Simulation summary

Formula & Space group & System & lab value & Method & Remark & Result \\
\hline
CaRhN & P4/mmm & F substituting for N, 1 in 8 & - & r²SCAN & - & substitution energy -1.66 eV \\
Sc5S7 (scandium sulfide) & No. 12 & substitutional Se on the S site (site 4 of 4), substitution level 1/21 & - & PBEsol & - & density of states within about 0.4 eV of the Fermi level 0.246 states/eV per atom \\
Ge3C2 & No. 119 & neutral C vacancy defect (site 1 of 2), 50-atom host supercell & - & r²SCAN & - & density of states within about 0.4 eV of the Fermi level 0.129 states/eV per atom \\
SnS2 (tin sulfide) & No. 122 & - & SnS2 (P-3m1): band gap = 2.34 eV (indirect absorption edge at 5-300 K) & r²SCAN & - & calculated widest gap near the Fermi level 2.368 eV; calculated gap between filled and empty levels 2.368 eV \\
V4Hf4Si3Ge & No. 38 & - & - & MACE-MPA-0 (machine-learned potential) & - & volume 16.1 Å³ per atom \\
Ti4AlSb (titanium aluminum antimonide) & No. 12 & (1 1 0) surface plane, d_slab = 10.2 Å & - & r²SCAN & - & surface energy 2.08 J/m² \\
HfAu5Ag2 & Fmmm & - & - & SevenNet-l3i5 (machine-learned potential) & - & volume 18.4 Å³ per atom \\
Sc5Te3 (scandium telluride) & No. 193 & - & - & PBEsol & - & density of states within about 0.4 eV of the Fermi level 0.854 states/eV per atom; shear modulus (Hill average) 32.14 GPa; Young's modulus (Hill average) 84.66 GPa; elastic constant C11 130.3 GPa; elastic constant C12 70.30 GPa; elastic constant C13 34.52 GPa \\
Zr-Co-Ni compound Zr4CoNi & No. 97 & (1 0 0) surface plane, d_slab = 12.7 Å & - & LDA & doubtful: it includes the strain energy of another functional's geometry & surface energy 2.19 J/m² \\
Cd3MgS3Se(0 1 0) surface & No. 8 & d_slab = 10.3 Å & - & PBEsol & - & electron affinity 4.20 eV \\
Ba3SiO5 & I4/mcm & Mn substituting for Si, 1 in 4 & - & LDA+U & - & net spin moment of the cell 3 μB; largest spin moment on one atom 2.622 μB \\
Cs2AgCl7 & I4/mmm & (010) surface, 11.3 Å film & - & r²SCAN & - & surface energy 0.12 J/m² \\
ScSbSe3 & No. 11 & - & - & HSE06+D3 & - & volume 26.6 Å³ per atom \\
Mg-Ru-Ga compound MgRuGa & No. 38 & (1 0 0) surface plane, d_slab = 10.5 Å & - & mBEEF & - & work function 4.36 eV \\
IrCoGa2 & Fm-3m & Pd substituting for Ir, 1 in 8 & - & LDA & doubtful & net spin moment of the cell 0.094 μB \\
Ba-Rh-Pd-Au compound Ba6RhPd2Au & No. 146 & - & - & TM & - & density of states within about 0.4 eV of the Fermi level 0.640 states/eV per atom \\
La-Pd-Ag compound LaPd5Ag2 & No. 139 & - & - & r²SCAN & - & lattice constant a 4.217 Å; lattice constant c 15.58 Å; density 10.63 g/cm³; mean distance to the nearest neighbour 2.830 Å; shortest distance between two atoms 2.795 Å \\
Po3Bi2 & No. 166 & two-dimensional (2D) nanosheet, 3L & - & TASK & - & ionization energy 4.66 eV \\
LiTaCoAl & F-43m & (110) surface, 12.5 Å film & - & LDA & - & calculated band gap 0.00 eV \\
GaAlHgTe2Se2 & No. 1 & - & - & HSE06 & - & electron effective mass 0.16 electron masses \\
Rh-Al compound Rh8Al & No. 139 & neutral Rh vacancy defect (next to 1 Al and 11 Rh), 27-atom host supercell & - & HSE06 & - & density of states within about 0.4 eV of the Fermi level 0.994 states/eV per atom \\
TaNb15 & Cmmm & neutral Nb vacancy (site 4 of 7), 32-atom cell & - & r²SCAN+SOC & - & density of states within about 0.4 eV of the Fermi level 1.319 states/eV per atom \\
MgY2F8 (magnesium yttrium fluoride) & No. 12 & (0 0 1) surface plane, d_slab = 8.6 Å & - & WC & doubtful: it includes the strain energy of another functional's geometry & surface energy 0.66 J/m² \\
Ca2OsInO6 (calcium osmium indium oxide) & No. 14 & neutral F in an interstitial position, 40-atom simulation cell, with respect to the elemental phases & - & r²SCAN & not the ground state & formation energy -0.47 eV \\
CaScS2 (calcium scandium sulfide) & No. 166 & substitutional Mg on the Ca site, substitution level 1/7 & - & r²SCAN & - & density of states within about 0.4 eV of the Fermi level 0.420 states/eV per atom \\
Mg4ZrTi3O12 (magnesium zirconium titanium oxide) & No. 2 & - & - & HSE06 & - & density 4.281 g/cm³; mean distance to the nearest neighbour 1.967 Å; lattice constant a 5.098 Å; lattice constant b 5.306 Å; lattice constant c 7.518 Å; mean distance from Ti to its 6 nearest neighbours 1.957 Å \\
GeP & - & two-dimensional (2D) nanosheet & - & HSE06 & - & ionization energy 6.25 eV \\
Cd4ZnS5 (cadmium zinc sulfide) & - & (010)-oriented slab, ~10 Å slab cut parallel to the {110} planes of the cubic parent structure & - & TASK & - & electron affinity 3.18 eV \\
Mg3BN3(0001) surface & No. 176 & d_slab = 6.7 Å & - & sX-LDA & - & calculated band gap 2.58 eV \\
W-Co-Pt compound W2CoPt & No. 139 & (1 0 0) surface plane, d_slab = 3.8 Å & - & PBEsol+DMFT & - & largest lasting moment of a d shell in the paramagnet 0.441 μB; largest instantaneous moment of a d shell 1.529 μB; mass enhancement of the quasiparticles 1.306 \\
GeTiTe3 & - & neutral Te vacancy defect in a sheet, 30-atom simulation cell, with respect to the elemental phases & - & SevenNet-l3i5 (machine-learned potential) & - & formation energy 1.01 eV \\
SrTl3 & - & (111) film, about 8 Å thick, with La for the outermost Sr & - & OFR2 & doubtful: the k-mesh, or the interpolation on it, may be too coarse & density of states within about 0.2 eV of the Fermi level 0.705 states/eV per atom \\